Simulation summary

Crystal; Space group; System; experimental value; Theory; Volume [Å³/atom]
HfZnN2; P3m1; -; -; r²SCAN; 12.0
BiNiIn2AgSb; C2; at 2 GPa; -; PBEsol; 20.8
Rh2B; Pnnm; -; -; SG4; 11.7
Ta3AlC2; P63/mmc; +1.5% uniaxial strain along [0001]; unstrained Ta3AlC2 (P63/mmc): volume = 13.18 Å³/atom (293 K, diffraction); PET-OMAD-S (machine-learned potential); 13.1